Computed values

formula, space group, case, method, remark, volume [Å³ per atom], experiment
CaAuLi, Imm2, under 3 GPa, PET-OMat-S (machine-learned potential), -, 20.8, -
CsCl-type cobalt monosilicide, -, +0.5% uniaxial deformation along [001], r²SCAN, -, 10.6, -
TaWNb8, P-1, -, MACE-MPA-0 (machine-learned potential), -, 18.0, -
HfTiSi2S8, I-4m2, -1.5% uniaxial deformation along [100], PET-MAD-S 1.6 (machine-learned potential), -, 20.1, -
ScZn2Al, P4/mmm, -, r²SCAN, -, 16.6, -
ringwoodite (magnesium orthosilicate), -, +2% (110) biaxial strain, SCAN+rVV10, -, 9.5, unstrained Mg2SiO4 (Fd-3m): volume = 9.36 Å³/atom (diffraction)
Cu2ZnSnSe2Te2, Fmm2, -, DFT-LDA, -, 25.2, -
RhAuSn2, P-3m1, -, r²SCAN, -, 20.6, -
AgSnGaF6, P312, at 20 GPa, AM05, -, 11.8, -
Hf3SSe5, P3m1, -, rVV10, -, 25.3, -
hexagonal InFeO3, -, -, HSE12s, not the ground state, 11.7, "volume = 11.67 Å³/atom (296 K, diffraction)"
Ba3SrPd4Ag2, C2, -, r²SCAN, -, 26.2, -
Hg3STe2, Imm2, -, PBEsol+D3(BJ), -, 31.0, -
KSnO3, P4mm, -, GGA-PBEsol, -, 16.5, -
LiCdP, P63mc, -, r²SCAN, -, 18.9, -
HfRuCoZn, F-43m, -, GGA-PBEsol, -, 14.0, -
Nb2Pd, Fmmm, -, r²SCAN, -, 16.8, -
Hf6ScInN2, Amm2, -, HSE, -, 18.3, -
CsLaS2, R3m, -, HSE, -, 32.8, -
Pb4ZnS3Se2, R3m, -, MS-B86bl, -, 26.3, -
BaCaAu2Zn2, P-3m1, -, PET-MAD-S 1.6 (machine-learned potential), -, 24.6, -
reidite (ZrSiO4), I41/a, +0.8% biaxial strain in the (001) plane, PET-OMAD-S+D3(BJ) (machine-learned potential), -, 9.7, unstrained ZrSiO4 (I41/a): volume = 9.81 Å³/atom (diffraction)
LaPtCu2, R3m, -, HSE, -, 19.8, -
Hf2WSi6, C222, -, SevenNet-0 (machine-learned potential), -, 15.1, -